Simulation summary

According to r²SCAN, AlScN2 in P3m1 has a calculated band gap of 3.3 eV.

According to HSE06@PBE, a phosphorus-for-oxygen substitution (PO) (next to 2 Al and 1 Sn) in SnAl2Ga2O8 in C2/m (6.25% P substitution) (remark: doubtful) has a net spin moment of the cell of 1 μB.

In the lab, AlAs (F-43m) shows a band gap of 2.17 eV (298 K). According to WC, wurtzite aluminum arsenide has a calculated widest gap near the Fermi level of 1.764 eV and a calculated gap between filled and empty levels of 1.764 eV.

According to vdW-DF2, a 2D sheet of MoW4S10 in Cm (2 monolayers) (remark: doubtful) has an electron affinity of 4.3 eV.

When SnS (Pnma) is measured, the volume is 24.54 Å³/atom (diffraction). According to PBEsol, tin(II) sulfide in Pnma has a volume of 23 Å³ per atom.

At the PBEsol level, MgZn2O3 in Immm shows a lattice constant a of 3.010 Å, a lattice constant b of 4.251 Å and a lattice constant c of 9.003 Å.

According to r²SCAN, the (110) surface of RuIrCo3 in I4mm (7.4 Å film) has a density of states within about 0.2 eV of the Fermi level of 1.078 states/eV per atom, a spin polarisation near the Fermi level of -16.92 % and a largest spin moment on one atom of 2.032 μB.

According to r²SCAN, the Cu5In3O4 (100) surface in P2 (4.5 Å thick film) has an ionization potential of 4.4 eV.

At the PBE level, a 2D sheet of PtZrHfS6 shows a mean distance to the nearest neighbour of 2.468 Å, a height between the outermost atoms of 2.904 Å, a lattice constant a of 6.181 Å, a mean distance from Pt to its 6 nearest neighbours of 2.441 Å and a mean distance from Zr to its 6 nearest neighbours of 2.575 Å.

When ZrMn2 (P63/mmc) is measured, the formation enthalpy is -66.6 kJ/mol (high-temperature drop calorimetry). At the LDA level, C14 ZrMn2 in P63/mmc (remark: doubtful: it includes the strain energy of another functional's geometry) shows an energy of formation of -0.2 eV per atom.

Measurements on Zn3MgO4 (alloy, P63mc) find a band gap of 3.83 eV (film, optical absorption). At the HSEsol level, Zn3MgO4 in R3m shows a calculated band gap of 2.7 eV.

According to PBEsol, Mo3Fe2CoB3 in Amm2 has a net moment of 0.3 μB per atom.